Calculated properties

- Co$_3$Mn$_2$Si in P6$_3$/mmc, fixed Ti$_2$Co$_3$Si cell: MACE-MPA-0 (machine-learned potential) shear modulus (Hill average) 68.34 GPa, Young's modulus (Hill average) 173.6 GPa, elastic constant C11 228.2 GPa, elastic constant C12 77.73 GPa, elastic constant C13 76.53 GPa, elastic constant C33 216.5 GPa
- Li2O in Pnma, at 16 GPa: LAK hole mass (harmonic mean over directions) 1.551 m_e
- Lu2ZnGe2 in Immm: optPBE-vdW energy of formation -0.57 eV/atom
- elpasolite YNaCs$_2$Br$_6$ in Fm$\bar{3}$m, (001) biaxial strain, ε = +1.6%: PBEsol mean electron mass 1.27 m_e
- In$_2$NiIr$_2$Nb$_3$Mg in Amm2: HSE06 density of states within about 0.2 eV of the Fermi level 0.345 states/eV per atom
- IrCaNaH$_6$ in P4/nmm, (001) biaxial strain, ε = -0.8%: MS-B86bl mean electron mass 0.57 m_e
- Np$_2$Te$_5$ in P4$_2$/nmc, under uniaxial strain of +1% in the [110] direction: HSE06 net moment 0.99 μB/atom
- InTa$_7$ in Cmmm: r2SCAN longest distance from In to its first shell of neighbours 3.397 Å
- Al$_2$Co$_2$Ir$_2$CuHf in P$\bar{4}$m2: LAK density of states within about 0.2 eV of the Fermi level 0.305 states/eV per atom
- Fe$_2$SrO$_6$ in P6$_3$/mcm: N12 (remark: not the ground state) net moment 0.67 μB/atom
- trirutile VTa$_2$O$_6$, (100) biaxial strain, ε = +1%: HSE06 (remark: not the ground state) largest spin moment on one atom 2.557 μB
- CdO (cadmium monoxide) in Fm$\bar{3}$m, (001) biaxial strain, ε = +1%: vdW-DF3-opt2 volume 13.4 Å³/atom; vs measured: unstrained CdO (Fm-3m): volume 12.94 Å³/atom (diffraction)
- VHfTaO6 in P42nm: SevenNet-l3i5 (machine-learned potential) volume 11.9 Å³/atom
- Pt4Zn3Al in I4/mmm: HSEsol bulk modulus 209 GPa
- L10 FePt: LAK (remark: not the ground state) volume 14.5 Å³/atom; vs measured: volume 13.70 Å³/atom (diffraction)
- tetragonal CsO2 in I4/mmm, +2.4% biaxial strain in the (001) plane: optB88-vdW volume 23.6 Å³/atom; vs measured: unstrained CsO2 (I4/mmm): volume 24.55 Å³/atom (diffraction)